First-principles data

[PET-OMAD-S (machine-learned potential)] KTlI₂ (C2/m): bulk modulus = 14 GPa
[PBEsol] Al2SbAs (Cmmm): bulk modulus = 56 GPa
[PET-MAD-S 1.6 (machine-learned potential)] ordered Ta₀.₅Nb₂.₅S₄ (Pm): bulk modulus = 87 GPa
[PBEsol] Mg2Zn3STe4 (R3m): bulk modulus = 48 GPa
[SevenNet-0 (machine-learned potential)] CaCuO₂ (Cmmm): bulk modulus = 114 GPa; vs experimental value: CaCuO2 (P4/mmm): bulk modulus = 96 GPa
[PET-OMat-S+D3(BJ) (machine-learned potential)] Y₂ScH₃I₆ (Cm): bulk modulus = 31 GPa
[HSE06] SrCaAuP (Cm): bulk modulus = 32 GPa
[PBEsol] L12 Fe3Ga (Pm-3m): bulk modulus = 190 GPa
[PBEsol] Ba₆MoWO₁₂ (R3̄): bulk modulus = 89 GPa
[PET-OMat-S (machine-learned potential)] AuCu₂Zn (Pmmm): bulk modulus = 126 GPa
[r2SCAN] Ba3Sr2CaPd3Ag3 (C2): bulk modulus = 33 GPa
[MEAM (force field)] MnNi₅ (Cmmm): bulk modulus = 181 GPa